r2SCAN+D3(BJ) run on triclinic C₄H₂₀Cl₆Ir₂O₆ [P-1], -1.6% equibiaxial strain in (001) finished: average volume per atom = 10.8 Å^3/atom
PBEsol run on monoclinic Pb₂SnZnTe₄ [C2/m] finished: average volume per atom = 29.9 Å^3/atom
r2SCAN run on orthorhombic Pd₄LiAg₂ [Immm] finished: average volume per atom = 15.3 Å^3/atom
rVV10 run on bcc Ag, 2 GPa finished: average volume per atom = 17.9 Å^3/atom; vs observed: Ag (Fm-3m) at ambient pressure: volume 16.87 Å³/atom (diffraction)
PBEsol run on rhombohedral Ga₇P₂Bi₂Sb₃ [R3m], 8 GPa finished: average volume per atom = 24.0 Å^3/atom
MACE-MPA-0 (machine-learned potential) run on rhombohedral ordered In₀.₇₅Ga₀.₂₅Sb [R-3m] finished: average volume per atom = 27.4 Å^3/atom
PET-MAD-S 1.6 (machine-learned potential) run on CaYPd2Sn2 [P-3m1] finished: average volume per atom = 22.6 Å^3/atom
HSE06 run on AgNaIn2S4 [I-42m] finished: average volume per atom = 25.6 Å^3/atom
HSE06 run on hexagonal SrPdTl [P-62m] finished: average volume per atom = 25.8 Å^3/atom
PBEsol run on monoclinic BaBiO3 [C2/m] finished: average volume per atom = 16.4 Å^3/atom; vs observed: volume 16.42 Å³/atom (diffraction)
rVV10 run on tetragonal C₂₄H₂₀Si [P-42₁c], -1% equibiaxial strain in (110) finished: average volume per atom = 9.4 Å^3/atom; vs observed: unstrained C24H20Si (P-421c): volume 10.29 Å³/atom (293 K, diffraction)
r2SCAN run on orthorhombic Zr₃Ta₅N₈ [Amm2] finished: average volume per atom = 11.1 Å^3/atom
rev-vdW-DF2 run on N [Pa-3] finished: average volume per atom = 20.8 Å^3/atom
CHGNet 0.3.0 (machine-learned potential) run on W2Mo [Cmcm], +0.8% biaxial strain in the (001) plane finished: average volume per atom = 16.2 Å^3/atom
vdW-DF3-opt2 run on ZnAu2Ga [P63/mmc], at 10 GPa finished: average volume per atom = 16.3 Å^3/atom
PBEsol run on hexagonal RbTaBr₃ [P6₃/mmc] finished: average volume per atom = 29.0 Å^3/atom
PBEsol run on trigonal SnPbMg₂Se₂Te₂ [P3m1] finished: average volume per atom = 30.8 Å^3/atom
SevenNet-0 (machine-learned potential) run on rhombohedral In₃Al₄As₄P₃ [R3m] finished: average volume per atom = 24.7 Å^3/atom
HSE06 run on orthorhombic NaAuS₂ [Cmcm] finished: average volume per atom = 26.1 Å^3/atom
SOGGA run on Ag7Ge [Fm-3m], -0.5% biaxial strain in the (001) plane finished: average volume per atom = 16.4 Å^3/atom
PBEsol run on orthorhombic ZnNi₅ [Cmmm] finished: average volume per atom = 10.7 Å^3/atom
r2SCAN run on monoclinic OsRuRh₈ [P2/m], -2% equibiaxial strain in (100) finished: average volume per atom = 13.3 Å^3/atom
PBEsol run on orthorhombic ordered Cd₀.₆Hg₀.₄Te [Imm2] finished: average volume per atom = 34.4 Å^3/atom
r2SCAN run on Hg5ZnS2Te4 [P3m1] finished: average volume per atom = 31.1 Å^3/atom
r2SCAN run on orthorhombic PtAlO₄ [Pmmm] finished: average volume per atom = 10.1 Å^3/atom
PBEsol run on monoclinic CdGePSb [C2] finished: average volume per atom = 26.2 Å^3/atom
r2SCAN run on hexagonal La₃RhCd₃Sn₂ [P-62m] finished: average volume per atom = 26.3 Å^3/atom
LDA run on rock-salt HgS finished: average volume per atom = 19.9 Å^3/atom; vs observed: HgS (F-43m): volume 25.05 Å³/atom (diffraction)
r2SCAN+D3(BJ) run on trigonal Pt₃ZrTeSe₇ [P3m1], -1.5% axial strain in the [11-20] direction finished: average volume per atom = 22.8 Å^3/atom
PBEsol run on inverse spinel Mg₂TiO₄ [Imma], +1.5% equibiaxial strain in (010) finished: average volume per atom = 10.9 Å^3/atom
r2SCAN run on Fe3Ge [Pm-3m], +2% biaxial strain in the (001) plane finished: average volume per atom = 12.4 Å^3/atom; vs observed: unstrained Fe3Ge (P63/mmc): volume 12.21 Å³/atom (diffraction)
rVV10 run on triclinic C₈H₁₂N₄ [P-1], 0.5 GPa finished: average volume per atom = 8.8 Å^3/atom; vs observed: C8H12N4 (P-1) at ambient pressure: volume 9.86 Å³/atom (183 K, diffraction)